Computed values

Compound & Symmetry & System & Theory & Remark & Result & measured \\
\hline
ZrNiCu & P-62m & +1.5% uniaxial strain along [1-100] & r²SCAN & - & density of states within about 0.2 eV of the Fermi level 0.688 states/eV per atom; energy relative to the unstrained cell 0.946 meV/atom; uniaxial stress, positive in tension 1.403 GPa & - \\
orthorhombic CMoNTi2W & Imm2 & +0.5% biaxial strain parallel to (001) & LDA & - & density of states within about 0.2 eV of the Fermi level 0.839 states/eV per atom & - \\
B2 RuTi & - & - & RPBE & - & density of states within about 0.2 eV of the Fermi level 0.274 states/eV per atom; mean Fermi velocity 6.160 10⁵ m/s; shear modulus (Hill average) 104.0 GPa; Young's modulus (Hill average) 266.7 GPa; elastic constant C11 396.5 GPa; elastic constant C12 108.7 GPa & - \\
TiTaO$_4$ & No. 119 & at 12 GPa & r²SCAN & - & density of states within about 0.2 eV of the Fermi level 0.471 states/eV per atom & - \\
Li$_4$CoZnIn$_2$ & No. 160 & +1.6% biaxial strain in the (10-10) plane & PW91 & - & density of states within about 0.2 eV of the Fermi level 0.467 states/eV per atom & - \\
TaW$_5$ & No. 65 & at 3 GPa & r²SCAN & - & density of states within about 0.2 eV of the Fermi level 0.373 states/eV per atom & - \\
Ni$_3$Cu$_3$Sn$_2$ & No. 6 & +1.5% biaxial strain in the (001) plane & GGA-PBEsol & - & density of states within about 0.2 eV of the Fermi level 0.542 states/eV per atom & - \\
CuInSn & No. 107 & - & AM05 & - & density of states within about 0.2 eV of the Fermi level 0.417 states/eV per atom; mean Fermi velocity 10.82 10⁵ m/s & - \\
fluorite-type CoSi2 & Fm-3m & - & WC & - & density of states within about 0.2 eV of the Fermi level 0.341 states/eV per atom; mean Fermi velocity 7.562 10⁵ m/s & - \\
VMo3P4 & Pmm2 & +3% uniaxial strain along [001], other dimensions held & GGA-PBEsol & - & density of states within about 0.2 eV of the Fermi level 0.583 states/eV per atom & - \\
ordered Zr$_{0.75}$Ti$_{0.25}$N & No. 221 & - & GGA-PBEsol & - & density of states within about 0.2 eV of the Fermi level 0.386 states/eV per atom; shear modulus (Hill average) 164.1 GPa; Young's modulus (Hill average) 410.1 GPa; elastic constant C11 579.8 GPa; elastic constant C12 118.8 GPa; elastic constant C44 130.4 GPa & - \\
ZrTiN2 & R-3m & - & GGA-PBEsol & - & density of states within about 0.2 eV of the Fermi level 0.388 states/eV per atom & - \\
HfSnS$_4$ & No. 12 & - & GGA-PBE & doubtful & density of states within about 0.2 eV of the Fermi level 0.070 states/eV per atom & - \\
VFeS$_2$F$_2$ & No. 25 & at 8 GPa & SCAN & doubtful & density of states within about 0.2 eV of the Fermi level 0.470 states/eV per atom; spin polarisation near the Fermi level 43.77 % & - \\
AgBi & No. 225 & - & r²SCAN & - & density of states within about 0.2 eV of the Fermi level 0.490 states/eV per atom; mean Fermi velocity 11.67 10⁵ m/s & - \\
Rh & - & - & GGA-PBE & - & density of states within about 0.2 eV of the Fermi level 1.371 states/eV per atom; mean Fermi velocity 5.854 10⁵ m/s; shear modulus (Hill average) 154.5 GPa; Young's modulus (Hill average) 386.7 GPa; elastic constant C11 414.1 GPa; elastic constant C12 182.0 GPa & shear modulus 153 GPa, Young's modulus 386 GPa (fcc), C11 412.6 GPa (single crystal, 300 K), C12 193.5 GPa (single crystal, 300 K) \\